Computed values

DFT (PBE) run on Ga2AlNAs2 (I-4m2, no. 119) finished: mean atomic volume = 19.3 Å³/atom
DFT (PBE) run on rocksalt InTe finished: mean atomic volume = 31.4 Å³/atom [experiment: volume = 29.22 Å³/atom (diffraction)]
DFT (PBE) run on rock-salt RbBr (Fm-3m) finished: mean atomic volume = 43.2 Å³/atom [experiment: volume = 40.65 Å³/atom (diffraction)]
revTPSS run on GaAl2BN4 (I-42m, no. 121) finished: mean atomic volume = 9.4 Å³/atom
r2SCAN meta-GGA run on ordered Si0.5Ge0.5 (P-3m1, no. 164), +1.2% axial strain in the [0001] direction finished: mean atomic volume = 21.5 Å³/atom
DFT (PBEsol) run on O3-NaTiO2 finished: mean atomic volume = 10.4 Å³/atom
PET-OMat-S (machine-learned potential) run on MgMoN2 (P6_3/mmc, no. 194) finished: mean atomic volume = 9.8 Å³/atom [experiment: volume = 9.68 Å³/atom (298 K, diffraction)]
GFN1-xTB (tight binding) run on wurtzite InN (P63mc), at 1.5 GPa finished: mean atomic volume = 17.1 Å³/atom [experiment: InN (P63mc) at ambient pressure: volume = 15.39 Å³/atom (diffraction)]
DFT (PBE) run on rutile-type IrO2 finished: mean atomic volume = 11.0 Å³/atom [experiment: volume = 10.68 Å³/atom (diffraction)]
PET-OMat-S+D3(BJ) (machine-learned potential) run on wurtzite AlN (P63mc) finished: mean atomic volume = 10.4 Å³/atom [experiment: volume = 10.43 Å³/atom (diffraction)]
rigid-ion Morse (force field) run on tetragonal ZrO2, (001) biaxial strain, ε = +1% (remark: doubtful) finished: mean atomic volume = 11.2 Å³/atom [experiment: unstrained ZrO2 (P42/nmc): volume = 11.16 Å³/atom (diffraction)]
PET-OMat-S (machine-learned potential) run on AgMo (P4/nmm, no. 129) finished: mean atomic volume = 17.2 Å³/atom
PET-OMAD-S (machine-learned potential) run on cubic ReO3, -0.75% axial strain in the [110] direction finished: mean atomic volume = 13.1 Å³/atom [experiment: unstrained ReO3 (Pm-3m): volume = 13.02 Å³/atom (diffraction)]
DFT (PBE) run on calcite-type ZnCO3, at p = 2.5 GPa finished: mean atomic volume = 9.6 Å³/atom [experiment: ZnCO3 (R-3c) at ambient pressure: volume = 9.39 Å³/atom (diffraction)]
DFT (PBEsol) run on NbHfCN (P4/mmm, no. 123) finished: mean atomic volume = 11.2 Å³/atom
MACE-MPA-0 (machine-learned potential) run on RuCuTi2 (P4/mmm) finished: mean atomic volume = 14.4 Å³/atom
MACE-MPA-0 (machine-learned potential) run on NbRuSi (F-43m, no. 216) finished: mean atomic volume = 17.7 Å³/atom
WC run on breithauptite (NiSb) (P63/mmc) finished: mean atomic volume = 17.0 Å³/atom [experiment: volume = 17.28 Å³/atom (diffraction)]
PET-OMat-S (machine-learned potential) run on PbAg2S2 (P-3m1, no. 164) finished: mean atomic volume = 22.7 Å³/atom
DFT (PBEsol) run on Al3N2As (P3m1, no. 156) finished: mean atomic volume = 13.5 Å³/atom
PBEsol+D3(BJ) run on zincblende BP (F-43m, no. 216) finished: mean atomic volume = 11.3 Å³/atom [experiment: volume = 11.68 Å³/atom (diffraction)]
DFT (PBE) run on AlB2-type TiB2 (P6/mmm), at 7.5 GPa finished: mean atomic volume = 8.3 Å³/atom [experiment: TiB2 (P6/mmm) at ambient pressure: volume = 8.59 Å³/atom (diffraction)]
PET-OMAD-S (machine-learned potential) run on cadmium thiogallate (CdGa2S4), at p = 3 GPa finished: mean atomic volume = 20.8 Å³/atom [experiment: CdGa2S4 (I-4) at ambient pressure: volume = 22.37 Å³/atom (diffraction)]
DFT (PBE) run on CdHgS2 (R3m) finished: mean atomic volume = 26.5 Å³/atom